Q: What does rSCAN give for the niobium vanadium nitride Nb2VN3 (P-6m2) ((0001) plane strained biaxially by +2.4%)?
A: The calculated electronic band gap is 0.0 eV.

Task: estimate the GGA-PBE result for VTiO4 (Cmmm).
Answer: ρ 4.361 g cm⁻³, mean nearest-neighbour distance 1.933 angstrom, length of lattice vector a 6.507 angstrom, lattice parameter b 6.566 angstrom, lattice parameter c 2.902 angstrom and V-site bond length averaged over the 6 nearest neighbours 1.937 angstrom

Q: What does GGA-PBEsol give for intermetallic MnFe3 (Pmm2) (remark: without LO-TO splitting)?
A: The top zone-centre optical mode is 323 1/cm.

Q: What does PBE+D3(BJ) give for K2Rb2Se3S3 (Cm)?
A: The conduction-band effective mass is 0.49 m_e.

Q: What does DFT-LDA give for InBSeF4 (F-43m) (remark: doubtful)?
A: The DOS within ~0.2 eV of EF is 0.073 states/eV per atom.

Task: estimate the GGA-PBEsol result for SiGe (P63/mmc).
Answer: B0 82 GPa

Task: estimate the GGA-PBE result for the thallium lithium indium chloride Tl2LiInCl6 (P-3m1).
Answer: volume 29 Å³ per atom

Task: estimate the GGA-PBE result for the calcium hafnium zirconium oxide Ca3HfZr2O9 (Cmmm) (remark: doubtful).
Answer: harmonic mean of the directional hole effective masses 1.346 m_e

Task: estimate the HSE06 hybrid DFT result for a nanosheet of bismuth indium selenide BiInSe3 (strained +0.75% along both in-plane axes).
Answer: calculated min. direct gap 2.090 eV

Q: What does GGA-PBE give for the indium aluminum phosphide InAl5P6 (Cm) (keeping the GaAl5P6 lattice)?
A: The harmonic mean of the directional hole effective masses is 0.433 m_e.

Q: What does PET-OMat-S (machine-learned potential) give for dhcp palladium?
A: The volume is 15 Å³ per atom.
Measurements on Pd (Fm-3m) find a volume of 14.75 Å³/atom (diffraction).

Q: What does GGA-PBE give for the vanadium nickel nitride VNi3N (Pm-3m)?
A: The maximum local spin moment is 2.025 μ_B.

Task: estimate the PBE+D3 result for InGaAl2P4 (R3m) (+1.5% biaxial strain in the (10-10) plane, other dimensions held).
Answer: E_strain 5.614 meV atom⁻¹ and mean in-plane stress σ∥ (positive = tensile) 2.603 GPa

Task: estimate the GGA-PBEsol result for the niobium tungsten sulfide NbW3S8 (Pm).
Answer: DOS within ~0.4 eV of EF 0.398 states/eV per atom

Q: What does GGA-PBE give for the titanium platinum nickel silicide Ti2PtNiSi4 (Pm) ((010)-plane biaxial strain: +1%, cell clamped out of plane)?
A: The DOS within ~0.2 eV of EF is 0.616 states/eV per atom, the E_strain is 3.325 meV atom⁻¹ and the mean in-plane stress σ∥ (positive = tensile) is 3.751 GPa.

Task: estimate the MS2 result for zinc tantalate (ZnTa2O6) (C2/m).
Answer: volume 12 Å³ per atom
Experimentally, ZnTa2O6 (Pbcn) has a volume of 11.32 Å³/atom (diffraction).

Q: What does MACE-MPA-0 (machine-learned potential) give for Ba2PbZr3O9 (P4/mmm)?
A: The C44 is 67.33 GPa, the Poisson's ratio νH in the Hill approximation is 0.280, the polycrystalline longitudinal elastic wave velocity vl is 6.312 km/s, the transverse elastic wave velocity in the polycrystal is 3.490 km/s and the elastic Debye temperature θD is 466.7 K.

Task: estimate the mBJ result for Al5P2As2Sb (I-4m2).
Answer: harmonic mean of the directional hole effective masses 0.438 m_e

Q: What does GGA-PBEsol give for the yttrium scandium aluminum nitride YScAl2N4 (Pmm2) (uniaxial [100] strain of -4.5%)?
A: The harmonic mean of the directional hole effective masses is 0.411 m_e, the E_strain is 31.74 meV atom⁻¹ and the uniaxial stress σ (positive in tension) is -21.66 GPa.

Q: What does GGA-PBEsol give for SnGeTe2 (R-3m)?
A: The ρ is 6.577 g cm⁻³, the mean nearest-neighbour distance is 3.007 angstrom, the length of lattice vector a is 4.297 angstrom, the lattice parameter c is 21.15 angstrom and the Te-site bond length averaged over the 6 nearest neighbours is 3.045 angstrom.

Task: estimate the GGA-PBEsol result for spinel Rh2MgO4 (Fd-3m) ((111)-plane biaxial strain: +2%, cell clamped out of plane).
Answer: harmonic mean of the directional hole effective masses 2.786 m_e and mean in-plane stress σ∥ (positive = tensile) 7.573 GPa

Q: What does GGA-PBE give for Al3PAs2 (Imm2) (keeping the Ga3PAs2 lattice) (remark: doubtful)?
A: The conduction-band effective mass is 0.33 m_e.

Task: estimate the GGA-PBE result for AlGa3Sb3As (Amm2) ((001) plane strained biaxially by -1.2%).
Answer: length of lattice vector a 4.260 angstrom, lattice parameter b 8.536 angstrom, lattice parameter c 12.32 angstrom, ρ 5.014 g cm⁻³, mean nearest-neighbour distance 2.585 angstrom and shortest Sb nearest-neighbour distance 2.630 angstrom

Q: What does GGA-PBEsol give for the barium calcium titanium oxide BaCaTi2O6 (P4/mmm) (uniaxial [110] strain of -1%) (remark: doubtful)?
A: The harmonic mean of the directional hole effective masses is 1.187 m_e.